DFT (r2SCAN) run on AuBi3O6 [P2/m, no. 10] finished: volume = 15.5 Å³/atom
DFT (r2SCAN) run on LaLi3Al2 [P6/mmm, no. 191], +1% strain applied along the [11-20] axis finished: energy relative to the unstrained cell = -3.492 meV/atom, uniaxial stress, positive in tension = -2.834 GPa
revTPSS run on Ba4Zr4O11 [Amm2, no. 38] finished: density of states within about 0.4 eV of the Fermi level = 0.140 states/eV per atom
DFT-PBEsol run on Co4Pt5Cu [P4/mmm, no. 123], (001) plane strained biaxially by +1% finished: lattice constant a = 2.700 Å, lattice constant c = 17.97 Å, density = 16.16 g/cm³, mean distance to the nearest neighbour = 2.609 Å, shortest distance from Pt to its first shell of neighbours = 2.586 Å, longest distance from Pt to its first shell of neighbours = 2.700 Å
DFT-PBEsol run on PtF4 [I41md], +1.5% uniaxial strain along [110] finished: mean transverse strain = -1.146 %
HSEsol run on SnC (tin carbide) [P-4m2, no. 115] finished: density of states within about 0.2 eV of the Fermi level = 0.252 states/eV per atom
r²SCAN+rVV10 run on In4BaAs2 [R-3m, no. 166] (remark: doubtful: it includes the strain energy of another functional's geometry) finished: formation energy = -0.30 eV/atom
WC run on Mg2Ti2Ir2InAl [P-4m2, no. 115], (001) plane strained biaxially by +1% (remark: doubtful) finished: electron effective mass = 0.98 m_e
HISS run on TaWN2 [Imm2, no. 44] finished: density of states within about 0.2 eV of the Fermi level = 0.281 states/eV per atom
DFT (r2SCAN) run on AgIrS2 [P-3m1, no. 164] finished: volume = 17.5 Å³/atom
PBEsol+SOC run on YbMn2Ge2 [I4/mmm] (remark: not the ground state; 4f moments left out) finished: density of states within about 0.2 eV of the Fermi level = 0.613 states/eV per atom, largest spin moment on one atom = 2.096 μB, largest orbital moment on one atom, in size = 0.022 μB [experiment: ordered moment = 3.03 μB (for Mn, at 10 K, by neutron diffraction, on a powder)]
SevenNet-l3i5 (machine-learned potential) run on Ni5TlP [P4/mmm] finished: bulk modulus = 145 GPa